| Crystal | Symmetry | experiment | Method | Formation energy [eV per atom] |
|---|---|---|---|---|
| MgHf$_{2}$B$_{6}$ | P6/mmm | - | r2SCAN | -0.7 |
| CaBeZnTe$_{3}$ | P3m1 | - | PET-MAD-S 1.6 (machine-learned potential) | -0.8 |
| Zr$_{4}$RuCu | Cmmm | - | r2SCAN | -0.3 |
| Ba$_{4}$Pd$_{2}$CuAuP$_{4}$ | Imm2 | - | HSE06 | -1.0 |
| Ni$_{2}$CuAl | Pmmm | Ni2CuAl (alloy, Pm-3m): formation enthalpy = -155.6 kJ/mol (high-temperature direct reaction calorimetry) | AM05 | -0.4 |
| Sc$_{2}$GaN$_{3}$ | Immm | - | PBEsol | -1.4 |
| SrHfO3 | R-3c | SrHfO3 (monoclinic): formation enthalpy = -1783.6 kJ/mol (298 K) | PBEsol | -3.5 |
| Zr4NiPd | P4/mmm | - | r2SCAN | -0.4 |